DFT results

Mo2PtNi (Pmm2) by r2SCAN => lattice parameter a 2.684 angstrom, unit-cell parameter b 4.357 angstrom, unit-cell parameter c 4.834 angstrom, density ρ 13.09 g/cm³, mean NN distance 2.674 angstrom
B2NP (I-42d, #122) by r2SCAN => lattice parameter a 4.115 angstrom, unit-cell parameter c 8.123 angstrom, density ρ 3.216 g/cm³, mean NN distance 1.715 angstrom, shortest B nearest-neighbour distance 1.644 angstrom, maximum distance from B to its first-shell neighbors 1.644 angstrom
Ca5SrSe6 (C2/m, #12) by r2SCAN => lattice parameter a 7.342 angstrom, unit-cell parameter b 12.72 angstrom, unit-cell parameter c 7.341 angstrom, density ρ 3.916 g/cm³, mean NN distance 2.957 angstrom, angle β between the conventional lattice vectors a and c 109.5 deg
TaPSe (Immm) by r2SCAN => lattice parameter a 3.496 angstrom, unit-cell parameter b 4.877 angstrom, unit-cell parameter c 12.30 angstrom, density ρ 9.210 g/cm³, mean NN distance 2.550 angstrom, average distance from Se to its 4 nearest neighbors 2.724 angstrom
AlNi6Zr (P4/mmm, #123) by r2SCAN => lattice parameter a 3.663 angstrom, unit-cell parameter c 7.072 angstrom, density ρ 8.230 g/cm³, mean NN distance 2.499 angstrom, shortest Ni nearest-neighbour distance 2.469 angstrom, maximum distance from Ni to its first-shell neighbors 2.625 angstrom
NaCl-type SrO by PBEsol => lattice parameter a 5.134 angstrom, density ρ 5.086 g/cm³, mean NN distance 2.567 angstrom, shortest Sr nearest-neighbour distance 2.567 angstrom, maximum distance from Sr to its first-shell neighbors 2.567 angstrom [experimental value: a = 5.14 Å (rock salt, 298 K), density = 5.04 g/cm³]
Ni6Zn2N (P4/mmm) by r2SCAN => lattice parameter a 3.687 angstrom, unit-cell parameter c 7.024 angstrom, density ρ 8.640 g/cm³, mean NN distance 2.128 angstrom
BiInS3 (Cmc21) by r2SCAN+D3(BJ) => lattice parameter a 4.061 angstrom, unit-cell parameter b 20.08 angstrom, unit-cell parameter c 6.556 angstrom, density ρ 5.218 g/cm³, mean NN distance 2.524 angstrom, average distance from Bi to its 6 nearest neighbors 2.819 angstrom
SnCa2F8 (C2/m, #12) by r2SCAN => lattice parameter a 9.646 angstrom, unit-cell parameter b 7.324 angstrom, unit-cell parameter c 4.542 angstrom, density ρ 3.831 g/cm³, mean NN distance 2.065 angstrom, angle β between the conventional lattice vectors a and c 108.6 deg
Ga2CaSiN4 (I-42m, #121) by r2SCAN => lattice parameter a 4.913 angstrom, unit-cell parameter c 7.742 angstrom, density ρ 4.685 g/cm³, mean NN distance 1.874 angstrom, mean shortest distance from N to any other atom 1.741 angstrom
SrNiSi (P4/nmm) by r2SCAN => lattice parameter a 3.984 angstrom, unit-cell parameter c 8.896 angstrom, density ρ 4.102 g/cm³, mean NN distance 2.588 angstrom, shortest Sr nearest-neighbour distance 3.209 angstrom, maximum distance from Sr to its first-shell neighbors 3.307 angstrom
Sr2BaSb2 (P-3m1, #164) by HSE06 (remark: doubtful: two programs disagree under PBEsol) => lattice parameter a 5.444 angstrom, unit-cell parameter c 8.338 angstrom, mean NN distance 3.369 angstrom
As4S3O (P1, #1), biaxially strained by -1.5% in the (001) plane by r2SCAN+D3(BJ) => lattice parameter a 5.417 angstrom, unit-cell parameter b 5.437 angstrom, unit-cell parameter c 6.636 angstrom, density ρ 3.906 g/cm³, mean NN distance 2.100 angstrom, shortest S nearest-neighbour distance 2.239 angstrom
Al2PSb (Pmc21), -1.2% uniaxial strain along [001] by r2SCAN => lattice parameter a 4.111 angstrom, unit-cell parameter b 7.132 angstrom, unit-cell parameter c 6.672 angstrom, density ρ 3.509 g/cm³, mean NN distance 2.450 angstrom, shortest P nearest-neighbour distance 2.377 angstrom
PdV (Pmma, #51) by PBEsol => lattice parameter a 4.322 angstrom, unit-cell parameter b 2.652 angstrom, unit-cell parameter c 4.760 angstrom, density ρ 9.577 g/cm³, mean NN distance 2.643 angstrom
GaN (Cmc21) by r2SCAN => lattice parameter a 3.189 angstrom, unit-cell parameter b 5.523 angstrom, unit-cell parameter c 5.194 angstrom, density ρ 6.080 g/cm³, mean NN distance 1.949 angstrom, average distance from N to its 4 nearest neighbors 1.951 angstrom [experimental value: GaN (wurtzite, P63mc): density = 6.095 g/cm³ (300 K)]
Co2LaB2 (I4/mmm, #139), pressure: 6 GPa by r2SCAN => lattice parameter a 3.546 angstrom, unit-cell parameter c 10.09 angstrom, density ρ 7.293 g/cm³, mean NN distance 2.173 angstrom, shortest Co nearest-neighbour distance 1.961 angstrom, maximum distance from Co to its first-shell neighbors 1.961 angstrom [experimental value: Co2LaB2 (I4/mmm) at ambient pressure: a = 3.617 Å (298 K)]
AlLa3 (Pm-3m, #221) by PBEsol => lattice parameter a 4.887 angstrom, density ρ 6.314 g/cm³, mean NN distance 3.455 angstrom [experimental value: a = 5.049 Å (single crystal, 40 K, single-crystal X-ray diffraction), density = 5.576 g/cm³ (cubic, X-ray density)]
Sc3GeC (Pm-3m) by r2SCAN => lattice parameter a 4.433 angstrom, density ρ 4.185 g/cm³, mean NN distance 2.400 angstrom, average distance from Ge to its 12 nearest neighbors 3.134 angstrom
ScSrAs (P4/nmm, #129) by r2SCAN => lattice parameter a 4.283 angstrom, unit-cell parameter c 9.719 angstrom, density ρ 3.866 g/cm³, mean NN distance 2.944 angstrom
RaSr2Se3 (P-3m1), +2% biaxial strain in the (11-20) plane by r2SCAN => lattice parameter a 4.616 angstrom, unit-cell parameter c 11.47 angstrom, density ρ 5.094 g/cm³, mean NN distance 3.213 angstrom, shortest Se nearest-neighbour distance 3.180 angstrom, maximum distance from Se to its first-shell neighbors 3.411 angstrom
Sr2CaS3 (P-3m1) by r2SCAN => lattice parameter a 4.195 angstrom, unit-cell parameter c 10.28 angstrom, density ρ 3.301 g/cm³, mean NN distance 2.951 angstrom
PbO2 (C2/m, #12) by r2SCAN => lattice parameter a 15.58 angstrom, unit-cell parameter b 3.396 angstrom, unit-cell parameter c 5.018 angstrom, density ρ 9.011 g/cm³, mean NN distance 2.164 angstrom, angle β between the conventional lattice vectors a and c 95.16 deg [experimental value: PbO2 (β, P42/mnm): density = 9.63 g/cm³]
B4PAsSb2 (R3m, #160) by r2SCAN => lattice parameter a 3.512 angstrom, unit-cell parameter c 34.50 angstrom, density ρ 5.307 g/cm³, mean NN distance 2.078 angstrom
FeMnB2 (Amm2, #38), biaxially strained by +4.5% in the (001) plane by r2SCAN => lattice parameter a 3.060 angstrom, unit-cell parameter b 3.095 angstrom, unit-cell parameter c 7.520 angstrom, density ρ 6.174 g/cm³, mean NN distance 1.992 angstrom, shortest Fe nearest-neighbour distance 2.173 angstrom
Sc4PSe3 (Pm-3m) by r2SCAN => lattice parameter a 5.418 angstrom, density ρ 4.673 g/cm³, mean NN distance 2.709 angstrom, shortest Se nearest-neighbour distance 2.709 angstrom, maximum distance from Se to its first-shell neighbors 2.709 angstrom
TiZn2Si (P4/mmm), +2% biaxial strain in the (001) plane by r2SCAN => lattice parameter a 3.833 angstrom, unit-cell parameter c 3.924 angstrom, density ρ 5.955 g/cm³, mean NN distance 2.710 angstrom, shortest Si nearest-neighbour distance 2.710 angstrom, maximum distance from Si to its first-shell neighbors 2.743 angstrom
Bi2Ge2O7 (C2/m, #12), pressure: 12 GPa by r2SCAN => lattice parameter a 7.194 angstrom, unit-cell parameter b 7.525 angstrom, unit-cell parameter c 4.982 angstrom, density ρ 8.368 g/cm³, mean NN distance 1.829 angstrom, mean bond length between the Ge site and its 4 nearest neighbours 1.747 angstrom
ZrNb2ReS8 (P3m1), +1.6% biaxial strain in the (0001) plane by rVV10 => lattice parameter a 3.466 angstrom, unit-cell parameter c 24.11 angstrom, density ρ 4.766 g/cm³, mean NN distance 2.521 angstrom, shortest Re nearest-neighbour distance 2.461 angstrom, maximum distance from Re to its first-shell neighbors 2.462 angstrom
CrW3 (Fm-3m, #225) by r2SCAN => lattice parameter a 6.196 angstrom, density ρ 16.85 g/cm³, mean NN distance 2.683 angstrom
ZnMg3SeTe3 (Cm, #8), biaxially strained by -1.5% in the (100) plane by HSE06 => lattice parameter a 14.84 angstrom, unit-cell parameter b 4.356 angstrom, unit-cell parameter c 7.549 angstrom, density ρ 4.140 g/cm³, mean NN distance 2.627 angstrom, shortest Se nearest-neighbour distance 2.507 angstrom
MgHgO2 (R-3m) by r2SCAN => lattice parameter a 3.196 angstrom, unit-cell parameter c 18.12 angstrom, density ρ 7.984 g/cm³, mean NN distance 2.025 angstrom, maximum distance from O to its first-shell neighbors 2.110 angstrom